Simulation summary

infinite-layer CuSrO2 (P4/mmm); DFT (LDA) (remark: without LO-TO splitting); highest phonon wavenumber at q = 0 (without LO–TO splitting) 546 1/cm [measured: CuSrO2 (Cmcm): highest zone-centre phonon 580 cm⁻¹ (single crystal, polarized far-infrared reflectivity fit)]
rhombohedral TlK2AsCl6 (R3), biaxially strained by +1.6% in the (11-20) plane; DFT-PBEsol; softest optical mode frequency at q = 0 (negative if unstable) 44.00 1/cm
hexagonal Al3NiTa2 (P6_3/mmc), P = 10 GPa; DFT-PBEsol; e-ph resistivity at 300 K (I ∥ ab) 26.71 μΩ·cm; c-axis ρ_e-ph at 300 K 7.043 μΩ·cm; electron-phonon coupling parameter 0.118; mean free path of electrons at 300 K 17.56 nm
monoclinic Pb3Sn2S2Te3 (Cm); DFT-r2SCAN (remark: without LO-TO splitting); highest phonon wavenumber at q = 0 (without LO–TO splitting) 219 1/cm